| compound | space group | case | expt. | method | calculated bandgap [eV] |
|---|---|---|---|---|---|
| Mg3BN3 | P4/mmm, tetragonal | -3% biaxial strain in the (001) plane, other dimensions held | - | N12-SX | 1.65 |
| MgZn3O4 (magnesium zinc oxide) | P-4m2, tetragonal | +2% biaxial strain in the (001) plane | Mg0.25Zn0.75O (alloy, wurtzite, P63mc): band gap = 3.8 eV (film, 300 K, optical absorption) | N12-SX | 3.04 |
| Ba4N2HBr | R-3m, rhombohedral | - | - | DFT-HSE06 | 1.99 |
| Cs2GeCl5I | I4mm, tetragonal | - | - | HISS | 2.58 |
| KCaBiI6 (potassium calcium bismuth iodide) | P312, trigonal | -0.8% biaxial strain in the (0001) plane | - | DD-RSH-CAM | 4.53 |
| Mg4STe3 | Cm, monoclinic | +2% biaxial strain in the (001) plane | - | GLLB-SC | 3.76 |
| In4SbP3 | Cm, monoclinic | - | - | r2SCANh | 0.59 |
| B4AlPSb4 | R3m | - | - | HISS | 0.00 |
| BaAuZn2Si (barium gold zinc silicide) | I4mm, tetragonal | - | - | MS2 | 0.00 |
| MgSc2CAs | P4/mmm | - | - | SCAN | 0.00 |
| CsIF6 | R-3 | - | - | DFT (LDA) | 4.07 |
| Au-Sn-Bi compound AuSn2Bi3 | Cc, monoclinic | - | - | N12 | 0.00 |
| AlP (aluminum phosphide) | P4_2/mnm, tetragonal | +1.5% biaxial strain in the (100) plane | unstrained AlP (F-43m): band gap = 2.45 eV (300 K, indirect) | evGW@r2SCAN | 2.77 |
| BiInO3 (bismuth indium oxide) | R3c, rhombohedral | - | - | DFT-HSE06 | 4.26 |
| InGaNAs | R3m, rhombohedral | -3% biaxial strain in the (0001) plane | - | DFT-HSE06 | 0.00 |
| Cs2CaCd2Te4 | C2/m | - | - | GW (G0W0 from r2SCAN) | 2.81 |
| Ca4PBiO | I4mm, tetragonal | - | - | DFT-HSE06 | 1.81 |
| TiV2Si2C5 | P3m1, trigonal | - | - | r2SCAN-L | 0.00 |
| Li4AgCl5 (lithium silver chloride) | R3m, rhombohedral | +2% uniaxial strain along [1-100], other dimensions held | - | HSE12s | 4.39 |
| SrRu2Si2 (strontium ruthenium silicide) | I4/mmm, tetragonal | - | - | DFT-r2SCAN | 0.00 |
| CsAgPo | P4/nmm, tetragonal | +3% biaxial strain in the (001) plane, other dimensions held | - | DFT-r2SCAN | 0.81 |
| CaBeSe2 | I-42d | - | - | r2SCANh | 3.37 |
| CaYSbS | R3m, rhombohedral | - | - | DFT-r2SCAN | 0.00 |
| CdGeP2 | P-4m2, tetragonal | on the lattice of ZnGeP2 | unstrained CdGeP2 (I-42d): band gap = 1.8 eV | DFT-HSE06 | 0.71 |